Simulation summary

Task: estimate the PBE+D3 result for ordered Cd0.25Zn0.75Se (No. 156).
Answer: Hill shear modulus 20.15 GPa, Hill Young's modulus E_H 54.60 GPa, elastic stiffness constant C11 89.32 GPa, elastic stiffness constant C12 52.30 GPa and elastic stiffness constant C13 42.43 GPa

Q: What does rigid-ion Morse (force field) give for BaCaTi2O6 (No. 160) (remark: doubtful)?
A: The Hill shear modulus is 95.30 GPa, the Hill Young's modulus E_H is 240.5 GPa, the elastic stiffness constant C11 is 251.3 GPa, the elastic stiffness constant C12 is 126.8 GPa, the elastic stiffness constant C44 is 126.7 GPa and the ν_H is 0.262.

Q: What does PBE give for Li3P (No. 191)?
A: The Hill shear modulus is 14.91 GPa, the Hill Young's modulus E_H is 38.26 GPa, the elastic stiffness constant C11 is 78.47 GPa, the elastic stiffness constant C12 is 11.41 GPa and the elastic stiffness constant C13 is 0.23 GPa.

Q: What does r2SCAN give for antifluorite Mg2Sn (Fm-3m)?
A: The Hill shear modulus is 36.72 GPa, the Hill Young's modulus E_H is 87.33 GPa, the elastic stiffness constant C11 is 89.25 GPa, the elastic stiffness constant C12 is 25.61 GPa and the elastic stiffness constant C44 is 40.40 GPa.
In the lab, Mg2Sn (Fm-3m) shows a shear modulus of 34.2 GPa (Voigt average from measured stiffnesses), a C11 of 82.4 GPa, a C12 of 20.8 GPa (sound velocities) and a C44 of 36.6 GPa (sound velocities).

Task: estimate the MACE-MPA-0 (machine-learned potential) result for cubic PbTiO3 (No. 221) (initialized in Pm-3m symmetry).
Answer: Hill shear modulus 89.15 GPa, Hill Young's modulus E_H 228.8 GPa, ν_H 0.283, polycrystalline P-wave velocity 6.067 km/s, transverse elastic wave velocity in the polycrystal 3.335 km/s and Debye temperature from elastic constants 476.2 K
Measurements on PbTiO3 (P4mm) find a Young's modulus of 81 GPa (298 K). Measurements on PbTiO3 (phase not stated) find a Poisson's ratio of 0.2 (approximate, ceramic with PbTiO3 main phase). Measurements on PbTiO3 (P4mm) find a Debye temperature of 337 K (polycrystal, calorimetric, specific heat).

Task: estimate the LDA result for t-Te.
Answer: Hill shear modulus 23.94 GPa, Hill Young's modulus E_H 60.88 GPa, elastic stiffness constant C11 67.32 GPa, elastic stiffness constant C12 19.44 GPa, elastic stiffness constant C13 39.72 GPa and elastic stiffness constant C33 78.71 GPa
As measured, it has a shear modulus of 16.7 GPa (polycrystal, 298 K), a Young's modulus of 41 GPa, a C11 of 33 GPa, a C12 of 9 GPa (single crystal, 293 K, ultrasonic), a C13 of 24.9 GPa (single crystal) and a C33 of 70 GPa (trigonal, single crystal).

Task: estimate the r2SCAN result for ordered Ga0.5In0.5Sb (No. 156) (remark: doubtful).
Answer: Hill shear modulus 18.13 GPa, Hill Young's modulus E_H 48.19 GPa, elastic stiffness constant C11 68.07 GPa, elastic stiffness constant C12 45.98 GPa, elastic stiffness constant C13 23.21 GPa and elastic stiffness constant C33 102.3 GPa

Q: What does PBE give for ordered Sn0.375Si0.625 (No. 6)?
A: The Hill shear modulus is 39.77 GPa, the Hill Young's modulus E_H is 98.00 GPa, the ν_H is 0.232, the Vickers hardness H_V from an empirical formula is 6.006 GPa, the polycrystalline P-wave velocity is 5.346 km/s and the transverse elastic wave velocity in the polycrystal is 3.158 km/s.

Q: What does SevenNet-0 (machine-learned potential) give for Na5LiF6 (P-3m1)?
A: The Hill shear modulus is 25.71 GPa, the Hill Young's modulus E_H is 65.88 GPa, the elastic stiffness constant C11 is 80.87 GPa, the elastic stiffness constant C12 is 37.77 GPa, the elastic stiffness constant C13 is 31.45 GPa and the elastic stiffness constant C33 is 88.20 GPa.

Q: What does MACE-MPA-0+D3(BJ) (machine-learned potential) give for AgInPt3O8 (No. 160)?
A: The Hill shear modulus is 30.39 GPa, the Hill Young's modulus E_H is 84.05 GPa, the elastic stiffness constant C11 is 213.1 GPa, the elastic stiffness constant C12 is 122.2 GPa, the elastic stiffness constant C13 is 80.70 GPa and the elastic stiffness constant C33 is 134.8 GPa.

Q: What does PET-OMAD-S (machine-learned potential) give for Zn2PbGeO6 (R3)?
A: The Hill shear modulus is 67.23 GPa, the Hill Young's modulus E_H is 178.2 GPa, the elastic stiffness constant C11 is 296.1 GPa, the elastic stiffness constant C12 is 143.0 GPa, the elastic stiffness constant C13 is 112.4 GPa and the elastic stiffness constant C33 is 226.3 GPa.

Q: What does PET-OMat-S (machine-learned potential) give for CdZnSSe (No. 156)?
A: The Hill shear modulus is 20.89 GPa, the Hill Young's modulus E_H is 55.31 GPa, the elastic stiffness constant C11 is 76.79 GPa, the elastic stiffness constant C12 is 38.73 GPa, the elastic stiffness constant C13 is 34.50 GPa and the elastic stiffness constant C33 is 104.6 GPa.

Q: What does MACE-MPA-0 (machine-learned potential) give for Li2NbBiO6 (No. 146)?
A: The Hill shear modulus is 29.24 GPa, the Hill Young's modulus E_H is 77.63 GPa, the elastic stiffness constant C11 is 158.3 GPa, the elastic stiffness constant C12 is 75.30 GPa, the elastic stiffness constant C13 is 26.51 GPa and the elastic stiffness constant C33 is 121.5 GPa.

Q: What does PET-OMat-S (machine-learned potential) give for FeMnB (Ima2)?
A: The Hill shear modulus is 132.2 GPa, the Hill Young's modulus E_H is 313.5 GPa, the ν_H is 0.186, the polycrystalline P-wave velocity is 6.702 km/s, the transverse elastic wave velocity in the polycrystal is 4.164 km/s and the Debye temperature from elastic constants is 661.3 K.

Task: estimate the MACE-MPA-0 (machine-learned potential) result for Sr4Al2TaNbO12 (No. 139).
Answer: Hill shear modulus 99.07 GPa, Hill Young's modulus E_H 246.2 GPa, elastic stiffness constant C11 311.1 GPa, elastic stiffness constant C12 107.1 GPa, elastic stiffness constant C13 95.41 GPa and elastic stiffness constant C33 233.8 GPa

Task: estimate the SevenNet-0 (machine-learned potential) result for Pt2Ni2GeSi3 (No. 6).
Answer: Hill shear modulus 37.43 GPa and Hill Young's modulus E_H 104.4 GPa

Task: estimate the PBE result for ordered Sn0.5Ge0.5S (No. 8).
Answer: Hill shear modulus 21.58 GPa, Hill Young's modulus E_H 53.73 GPa, ν_H 0.245, polycrystalline P-wave velocity 3.746 km/s and transverse elastic wave velocity in the polycrystal 2.178 km/s

Q: What does PET-OMAD-S (machine-learned potential) give for Ge11Si (No. 8)?
A: The Hill shear modulus is 40.55 GPa, the Hill Young's modulus E_H is 101.0 GPa, the ν_H is 0.246, the Vickers hardness H_V from an empirical formula is 6.124 GPa, the polycrystalline P-wave velocity is 4.864 km/s and the transverse elastic wave velocity in the polycrystal is 2.825 km/s.

Q: What does PBEsol give for antifluorite Mg2Ge (Fm-3m)?
A: The Hill shear modulus is 44.28 GPa, the Hill Young's modulus E_H is 103.9 GPa, the elastic stiffness constant C11 is 113.0 GPa, the elastic stiffness constant C12 is 23.03 GPa, the elastic stiffness constant C44 is 43.83 GPa and the ν_H is 0.173.
As measured, Mg2Ge (Fm-3m) has a shear modulus of 46.9 GPa (single crystal, isotropic average of measured single-crystal elastic constants), a C11 of 117.9 GPa, a C12 of 23 GPa (sound velocities) and a C44 of 46.5 GPa.

Q: What does SevenNet-l3i5 (machine-learned potential) give for NaLiTa2O6 (R3)?
A: The Hill shear modulus is 65.16 GPa, the Hill Young's modulus E_H is 161.7 GPa, the elastic stiffness constant C11 is 194.2 GPa, the elastic stiffness constant C12 is 45.51 GPa, the elastic stiffness constant C13 is 63.43 GPa and the elastic stiffness constant C33 is 204.2 GPa.

Q: What does SevenNet-l3i5 (machine-learned potential) give for Sr2Fe2O5 (P4/mmm)?
A: The Hill shear modulus is 55.24 GPa, the Hill Young's modulus E_H is 142.6 GPa, the elastic stiffness constant C11 is 225.1 GPa, the elastic stiffness constant C12 is 48.88 GPa, the elastic stiffness constant C13 is 69.33 GPa and the elastic stiffness constant C33 is 199.4 GPa.

Q: What does PBEsol give for In2GaSb3 (No. 44)?
A: The Hill shear modulus is 23.41 GPa, the Hill Young's modulus E_H is 59.91 GPa, the ν_H is 0.280, the Vickers hardness H_V from an empirical formula is 3.535 GPa, the polycrystalline P-wave velocity is 3.676 km/s and the transverse elastic wave velocity in the polycrystal is 2.034 km/s.

Q: What does PET-OMat-S (machine-learned potential) give for LuCoMnO4 (R3m)?
A: The Hill shear modulus is 55.94 GPa, the Hill Young's modulus E_H is 149.3 GPa, the elastic stiffness constant C11 is 224.8 GPa, the elastic stiffness constant C12 is 128.3 GPa, the elastic stiffness constant C13 is 106.7 GPa and the elastic stiffness constant C33 is 219.0 GPa.

Q: What does Stillinger-Weber (force field) give for HgZn4Se3Te2 (No. 160)?
A: The Hill shear modulus is 25.38 GPa, the Hill Young's modulus E_H is 67.66 GPa, the elastic stiffness constant C11 is 115.0 GPa, the elastic stiffness constant C12 is 55.74 GPa, the elastic stiffness constant C13 is 44.60 GPa and the elastic stiffness constant C33 is 94.37 GPa.